Calculated properties

At the PET-OMat-S (machine-learned potential) level, tiemannite (HgSe) shows a volume of 30.8 Å³/atom. Experiment gives it a volume of 27.98 Å³/atom (diffraction).
At the MACE-MPA-0 (machine-learned potential) level, Ag5BiS4Cl2 in Amm2 (remark: without LO-TO splitting) shows a highest zone-center phonon of 253 cm-1.
At the PET-OMat-S (machine-learned potential) level, cubic TiCo in Pm-3m, cubic ((001) plane strained biaxially by -0.75%) shows an energy relative to the unstrained cell of 0.968 meV/atom and a mean in-plane stress, positive in tension of -1.555 GPa.
At the RPBE level, a freestanding sheet of ZrMoS4 (strained +2% along both in-plane axes) (remark: doubtful: so small a gap may close between the k-points) shows a computed band gap of 0.02 eV.
At the DFT-PBEsol level, fluorite-type CoSi2 in Fm-3m, cubic shows a density of states within about 0.2 eV of the Fermi level of 0.350 states/eV per atom and a mean Fermi velocity of 7.398 10⁵ m/s.
According to rigid-ion Morse (force field), LiNbO3-type ZnGeO3 has a volume of 9.4 Å³/atom.
At the PBE+D3(BJ) level, CuSn2ZnO4 in P4mm (at 1.5 GPa) shows a density of states within about 0.2 eV of the Fermi level of 0.227 states/eV per atom.
At the PET-OMat-S (machine-learned potential) level, stishovite (SiO2) in P42/mnm shows an energy relative to the P1 structure of 152.8 meV/atom.
At the DFT-r2SCAN level, cubic MnPtSb in F-43m, cubic (remark: without LO-TO splitting) shows a highest zone-center phonon of 183 cm-1.
At the DFT-PBE level, Hf3TiW8 in R3m (+1.6% uniaxial strain along [0001]) shows a volume of 18.3 Å³/atom.
According to DFT-r2SCAN, tetragonal Hf2TiO6 in I4/mmm, tetragonal (P = 4 GPa) has a lattice constant a of 3.494 Å, a lattice constant c of 14.82 Å, a density of 9.194 g/cm³, a mean distance to the nearest neighbour of 2.131 Å and a mean distance from the Ti site to its 8 nearest neighbours of 2.113 Å.
At the DFT-PBE level, hexagonal Ni2In shows a density of 9.078 g/cm³, a mean distance to the nearest neighbour of 2.539 Å, a lattice constant a of 4.320 Å, a lattice constant c of 5.256 Å and a mean distance from the Ni site to its first shell of neighbours of 2.750 Å. Measurements on it find a = 4.189, c = 5.123 Å (diffraction).
At the DFT-PBE level, monoclinic MgCd3Zn3O7 in Cm, monoclinic (ε_[001] = -1.6%, uniaxial) shows a lattice constant a of 14.93 Å, a lattice constant b of 3.415 Å, a lattice constant c of 8.270 Å, a density of 5.653 g/cm³, a mean distance to the nearest neighbour of 2.053 Å and a shortest distance from Zn to its first shell of neighbours of 1.985 Å.
At the DFT-PBEsol level, tetragonal Cu2InAlS4 in I-4, tetragonal shows a formation energy of -0.68 eV/atom.
According to GFN1-xTB (tight binding), γ-CuBr in F-43m (-0.8% uniaxial strain along [110]) has a volume of 24.5 Å³/atom. As measured, unstrained CuBr (F-43m) has a volume of 23.03 Å³/atom (diffraction).
According to CHGNet 0.3.0 (machine-learned potential), L12 Ni3Ga has a lowest optical phonon at the zone centre (negative if imaginary) of 125.9 cm⁻¹.
According to BLYP, FeO in Fm-3m (started as rocksalt) has a computed band gap of 0.00 eV.
At the DFT-PBEsol level, corundum-type In2O3 in R-3c (-2.4% biaxial strain in the (0001) plane, other dimensions held) shows a computed smallest direct gap of 1.404 eV. Measurements on unstrained In2O3 (cubic bixbyite, Ia-3) find a band gap of 2.7 eV (single crystal, photoemission).
At the SevenNet-l3i5 (machine-learned potential) level, Nb3Co3GeSi2 in P-6 shows a bulk modulus of 208 GPa.
According to DFT-PBE, monoclinic TiCoGeSi3 in C2, monoclinic has a density of states within about 0.2 eV of the Fermi level of 0.672 states/eV per atom.
At the DFT-PBE level, hexagonal close-packed Re shows a volume of 14.9 Å³/atom. Experiment gives it a volume of 14.71 Å³/atom (diffraction).
At the PET-OMAD-S (machine-learned potential) level, monoclinic TaNbN2 in P2/m, monoclinic (P = 3 GPa) shows a volume of 10.4 Å³/atom.
At the HSE06@PBE level, monoclinic Ba2LaNbS6 in C2/m, monoclinic ((001) plane strained biaxially by -0.8%) shows a computed smallest direct gap of 1.867 eV.
At the LAK level, rhombohedral TiWCo4 in R-3m, rhombohedral (remark: doubtful: it includes the strain energy of another functional's geometry) shows a formation energy of 0.00 eV/atom.
According to DFT-PBEsol, orthorhombic ZrTi3O8 in C222, orthorhombic ((100) plane strained biaxially by +1.2%) (remark: doubtful) has a hole mass (harmonic mean over directions) of 2.696 m_e.
At the DFT-PBEsol level, a freestanding sheet of HfZrSe4 (uniaxial ε = -1.5% along the shortest lattice translation) shows a transverse strain in the plane of 0.294 %.
At the r2SCAN+rVV10 level, NiPS3 in C2/m (-0.75% biaxial strain in the (001) plane) shows a magnetic moment of 0.00 μB/atom.
At the DFT-PBEsol level, tetragonal BaSrW2O6 in P4/mmm, tetragonal shows a density of states at the Fermi level of 0.316 states/eV per atom.
According to DFT (LDA), rhombohedral ScAlO3 in R32, rhombohedral (P = 2 GPa) (remark: doubtful) has a hole mass (harmonic mean over directions) of 1.749 m_e.
At the LAK level, Li2GeTeO6 in R3 (+1% biaxial strain in the (0001) plane) shows an electron effective mass of 0.53 m_e.
At the rSCAN level, CsBiZr2O6 in P4/mmm (remark: doubtful) shows a hole mass (harmonic mean over directions) of 1.931 m_e.
According to DFT (LDA), In2PAs in P-4m2 (+1.5% uniaxial strain along [001]) has a lowest optical phonon at the zone centre (negative if imaginary) of 56.83 cm⁻¹.